Compound & Space group & System & Functional & Remark & Result & experimental value \\
\hline
Y$_{4}$PtAg$_{3}$ & P4/mmm & - & phonons alone in r²SCAN, at 300 K & - & electron MFP at 300 K 5.65 nm & - \\
ScTi2N3 & Immm & - & anisotropic Eliashberg theory in r²SCAN & - & superconducting transition temperature from anisotropic Eliashberg theory with the r2SCAN functional 4.7 K & - \\
Ag$_{2}$HgO$_{2}$ & P4$_{3}$2$_{1}$2 & - & DFT-r2SCAN & - & theoretical density 9.19 g/cm³; signed distance to the hull of all other phases (positive above) -19 meV atom⁻¹; cohesive energy E$_{c}$ 2.65 eV atom⁻¹ & - \\
Sc$_{3}$Ti$_{5}$N$_{8}$ & R-3m & gap: HSE06 & an index that was given by hand & with an index that was given by hand & mask-induced best-focus difference between two pitches 11.4 nm; film thickness required to reach an optical density of 3 at 193 nm 59 nm; photomask dense-line image contrast 93.9 %; film n at 193 nm 1.20; 193 nm k value of the film 1.88 & - \\
tetragonal PbTiO$_{3}$ & P4mm & - & r²SCANh & - & mean atomic volume 13 Å³/atom & volume 12.68 Å³/atom (298 K, diffraction) \\
RuSb3O7 & C2 & - & DFT-r2SCAN & - & site magnetic moment (max.) 0.68 μ_B; magnetization 0.00 T; FM stabilisation energy against the most favourable competing order -20 meV per magnetic atom & - \\
Cu$_{3}$GeSe$_{4}$ & I-42m & - & DFT-r2SCAN & - & mean atomic volume 21 Å³/atom & - \\
sillimanite (Al2SiO5) & Pnma & temperature: 300 & DFT-r2SCAN & - & largest eigenvalue of κ$_{lat}$ (r2SCAN, phonon BTE, T = 300 K) 28.93 W/m·K; isotopically pure average lattice thermal conductivity at 300 K (r2SCAN, BTE) 19.02 W/m·K; τ$_{4ph}$⁻¹/τ$_{tot}$⁻¹ for heat-carrying modes (r2SCAN-BTE, T = 300 K) 7.9 %; phonon mean free path at 50% cumulative lattice thermal conductivity at 300 K (BTE, r2SCAN) 55.8 nm; κ$_{L}$ along a at 300 K (BTE, r2SCAN) 13.27 W/m·K; κ$_{ph}$(300 K) parallel to b from the Peierls–Boltzmann equation at the r²SCAN level 14.16 W/m·K & thermal conductivity 9.09 W/(m K) (sillimanite, polycrystal, 298 K) \\
CaZrO$_{3}$ & R3c & temperature: 600, mass of: Ca, mass: 127.3 & Boltzmann equation in r²SCAN, with Ca's mass set to 127.3 & - & relative coherence contribution to the lattice thermal conductivity at 600 K (BTE, r2SCAN, one element's mass changed) 14.70 %; 4-phonon to total scattering rate ratio τ$_{4ph}$⁻¹/τ$_{tot}$⁻¹ for heat-carrying modes with one element's mass rescaled (phonon BTE, r2SCAN, 600 K) 9.2 %; mean free path Λ$_{50}$ at which the normalized cumulative κ$_{lat}$ reaches 0.5 (r²SCAN BTE, one element's mass modified, T = 600 K) 51.8 nm; BTE-calculated LTC along the a axis at 600 K using r2SCAN with one element assigned a different mass 3.77 W/m·K; r2SCAN lattice thermal conductivity κ$_{lat}$ in the b direction at 600 K from the Boltzmann transport equation with one element's mass altered 3.77 W/m·K; phonon thermal conductivity in the c direction at 600 K from the BTE with r2SCAN force constants and one element assigned a different mass 3.72 W/m·K & - \\
Mg$_{2}$CdZnS$_{4}$ & I-42m & temperature: 300 & Boltzmann equation in PET-MAD, on a structure that the potential relaxed and DFT didn't & - & κ$_{C}$/(κ$_{P}$ + κ$_{C}$) at 300 K (phonon BTE, ML potential) 1.00 %; four-phonon scattering rate normalized to the total rate for heat-carrying phonons at 300 K (BTE with MLP force constants) 9.0 %; Λ at κ$_{cum}$/κ$_{L}$ = 0.5 (MLP-based phonon BTE, 300 K) 136.8 nm; MLIP lattice thermal conductivity in the a direction at 300 K from the phonon BTE 11.56 W/m·K; b-axis lattice thermal conductivity at 300 K (machine-learned interatomic potential, phonon BTE) 11.56 W/m·K; κ$_{L}$,c(300 K) from MLIP + phonon BTE 8.29 W/m·K & - \\
Pt$_{2}$MnSi & Pmmm & - & DFT-r2SCAN & - & ΔE$_{f}$ -0.5 eV atom⁻¹ & - \\
In$_{2}$SiTe$_{6}$ & C2/c & - & r²SCAN+rVV10 & - & total magnetic moment per atom 0.0 μB per atom & - \\
ordered Mg$_{0.6}$Hg$_{0.4}$Se & I-4m2 & - & DFT-r2SCAN & - & theoretical density 5.24 g/cm³; signed distance to the hull of all other phases (positive above) 13 meV atom⁻¹; cohesive energy E$_{c}$ 2.84 eV atom⁻¹ & - \\
CaCd$_{2}$Te$_{3}$ & Cc & - & strained cells' levels (r²SCAN, without spin-orbit coupling) & - & electron DP constant 3.7 eV & - \\
CuMnVO$_{4}$ & Cmcm & - & r²SCAN+U & - & G 42 GPa; Young's modulus 114 GPa & - \\
TiW$_{2}$O$_{8}$ & C2/c & - & Boltzmann equation in r²SCAN & - & r2SCAN BTE coherent share of κ$_{lat}$ at 300 K 26.97 %; lattice thermal conductivity anisotropy ratio κ$_{max}$/κ$_{min}$ at 300 K (BTE, r2SCAN) 1.10; lattice thermal conductivity along the least conductive direction at 300 K (BTE, r2SCAN) 2.43 W/m·K; mean relative spectral width of the phonon modes at 300 K from Boltzmann transport theory at the r²SCAN level 3.24 %; mean phonon thermal conductivity at 300 K calculated with the r2SCAN functional 2.59 W/m·K & - \\